Simulation summary

formula; space group; measured; theory; RPA equilibrium volume [Å³/atom]
orthorhombic LaTh₃Bi₄; Cmmm; -; the RPA on the volume (on r2SCAN's orbitals); 33.57
cubic Th₂OsSn; Fm3̄m; -; the RPA on the volume (on r2SCAN's orbitals); 25.61
YAlSi; Cmcm; volume = 19.57 Å³/atom (diffraction); the RPA on the volume (on r2SCAN's orbitals); 19.45
Ta3Nb2B6; Amm2; -; the RPA on the volume (on r2SCAN's orbitals); 10.66
lithium tungstate-IV; -; volume = 10.36 Å³/atom (diffraction); the RPA on the volume (on r2SCAN's orbitals); 10.19
orthorhombic Th₂NiC; Cmcm; -; the RPA on the volume (on r2SCAN's orbitals); 20.38
trigonal MgZn₂P₂; P3̄m1; -; the RPA on the volume (on r2SCAN's orbitals); 17.35
orthorhombic lithium metagermanate (Li₂GeO₃); Cmc2₁; volume = 10.66 Å³/atom (diffraction); the RPA on the volume (on r2SCAN's orbitals); 10.54
trigonal Mg₂SnF₆; P3̄1m; -; the RPA on the volume (on r2SCAN's orbitals); 13.56
BaMn2As2; I4/mmm; -; the RPA on the volume (on r2SCAN's orbitals); 23.49
tetragonal CsK(OH)₂; I4/mcm; -; the RPA on the volume (on r2SCAN's orbitals); 16.61
orthorhombic TaNiH₃; Cmcm; -; the RPA on the volume (on r2SCAN's orbitals); 7.09